First-principles data

PbGe₂Si₂ (Imm2, No. 44), on the lattice of SnGe2Si2 by DFT (PBEsol) (remark: without LO-TO splitting) => highest Γ-point phonon frequency 452 cm^-1
alpha-germanium monotelluride (R3m, No. 160) by WC => atomic volume 26.2 Å³ per atom [experimental value: GeTe (Fm-3m): volume = 27.27 Å³/atom (diffraction)]
Sn4Si3C (P3m1) by DFT (PBEsol) (remark: without LO-TO splitting) => highest Γ-point phonon frequency 535 cm^-1
NaCl-type zirconium monosulfide by HSE06 hybrid DFT => atomic volume 17.5 Å³ per atom [experimental value: ZrS (P4/nmm): volume = 19.88 Å³/atom (diffraction)]
Ti₂LaSi₄ (I4/mmm, No. 139) by SOGGA => atomic volume 16.5 Å³ per atom
Ba₃As₂O₈ (R3̄m, No. 166) by MACE-MPA-0 (machine-learned potential) => atomic volume 16.3 Å³ per atom [experimental value: volume = 15.63 Å³/atom (diffraction)]
lanthanum indium oxide (P6₃/mmc, No. 194), +1.2% biaxial strain in the (0001) plane by r2SCAN meta-GGA => strain energy Es 2.415 meV/atom, average in-plane stress (tensile positive) 2.192 GPa
In₂NiLaSi (Imm2, No. 44) by DFT (PBEsol) => atomic volume 20.7 Å³ per atom
PtRbO₆Cl (P312, No. 149) by r2SCAN meta-GGA (remark: without LO-TO splitting) => highest Γ-point phonon frequency 749 cm^-1
tricalcium dinitride (P6₃/mmc, No. 194) by r2SCAN meta-GGA (remark: without LO-TO splitting) => highest Γ-point phonon frequency 523 cm^-1
Ga₄MgO₇ (C2/c, No. 15), at 1.5 GPa by DFT (PBEsol) => ε(0) 25.8
MnNb₂ (I4/mcm, No. 140) by MS0 => atomic volume 15.9 Å³ per atom
Hf3TiRh4Bi4 (P-43m) by DFT (PBEsol) => bulk modulus K 140 GPa
AuLa₂Si (Amm2, No. 38) by SevenNet-0 (machine-learned potential) => lowest zone-center optical phonon frequency (negative if imaginary) 57.77 cm^-1
MnSr₂O₂F₂ (I4/mmm, No. 139) by MS-B86bl (remark: not the ground state) => maximum local spin moment 2.804 μ_B
Ge₄Te₇Se (P3m1, No. 156) by MACE-MPA-0 (machine-learned potential) => ω_max(Γ) of the simulation cell 164.4 cm^-1